Computed values

formula & space group & case & expt. & theory & remark & result \\
\hline
As$_5$Ga$_5$InP & Pm & substitutional Al impurity at the Ga site (site 4 of 5), substituted fraction x = 1/10 & - & optB88-vdW & doubtful: it includes the strain energy of another functional's geometry & substitution energy -0.57 eV \\
Al$_3$CeNi$_2$ & P6/mmm & substitutional K impurity at the Ce site, substituted fraction x = 1/6 & - & optB88-vdW & - & density of states within about 0.4 eV of the Fermi level 1.579 states/eV per atom \\
CHfSZr & P-6m2 & substitutional P impurity at the S site (next to 6 Hf), substituted fraction x = 1/8 & - & r2SCAN meta-GGA & - & density of states within about 0.4 eV of the Fermi level 0.195 states/eV per atom \\
N$_2$O$_3$Sc$_6$ & C2/m & - & - & r2SCAN meta-GGA & - & formation energy -2.60 eV/atom \\
ordered HfSe$_{1.5}$Te$_{0.5}$ & C2/m & substitutional Bi impurity at the Te site, substituted fraction x = 1/4 & - & r2SCAN+D3(BJ) & - & density of states within about 0.4 eV of the Fermi level 0.181 states/eV per atom \\
BaCa2Mg & P4mm & (110) surface, 11.6 Å film & - & r2SCAN meta-GGA & doubtful & density of states within about 0.2 eV of the Fermi level 1.281 states/eV per atom \\
Cu$_2$Pt$_3$ & C2/m & - & - & DFT (PBEsol) & - & volume 13.8 Å³/atom \\
Cu2Al & P-3m1 & (10-10) surface, 14.2 Å film & - & DFT (PBEsol) & doubtful: the cells may differ in a second way, such as a distortion that only some of them made, so their differences needn't come from the stated change & work function 4.39 eV \\
MgCd3Zn2O6 & Pm & - & - & vdW-DF2 & - & calculated widest gap near the Fermi level 0.305 eV; calculated gap between filled and empty levels 0.305 eV \\
Cu$_2$S$_4$TaTl & Pm & - & - & HSE06 hybrid DFT & - & calculated widest gap near the Fermi level 2.862 eV; calculated gap between filled and empty levels 2.862 eV \\
Ga4PAs3 & P-4m2 & Ge substituting for P, 1 in 4 & Ga4PAs3 (alloy, F-43m): band gap 1.72 eV (film, photoluminescence) & DFT-LDA & - & calculated widest gap near the Fermi level 0.392 eV; calculated gap between filled and empty levels 0.000 eV \\
RhAl2 & P-62m & (10-10) surface, 12.3 Å film & - & optB88-vdW & - & density of states within about 0.2 eV of the Fermi level 0.444 states/eV per atom \\
Nb$_7$ReRh$_8$ & C2/m & pair in the far arrangement & - & optB88-vdW & - & density of states within about 0.4 eV of the Fermi level 0.786 states/eV per atom \\
tetragonal rutile O$_2$V & - & (101) face, 11.9 Å thick film & - & HSE06 hybrid DFT & - & density of states within about 0.2 eV of the Fermi level 0.098 states/eV per atom; spin polarisation near the Fermi level 100 %; largest spin moment on one atom 1.206 μB \\
Ir$_3$Mn & P6$_3$/mmc & - & - & SevenNet-0 (machine-learned potential) & not the ground state & elastic constant C44 50.54 GPa; Poisson's ratio (Hill average) 0.378; longitudinal speed of sound in a polycrystal 4.149 km/s; transverse speed of sound in a polycrystal 1.839 km/s; elastic Debye temperature 257.2 K \\
TaRu3 & P63/mmc & - & - & HSE06 hybrid DFT & - & density of states within about 0.4 eV of the Fermi level 0.794 states/eV per atom \\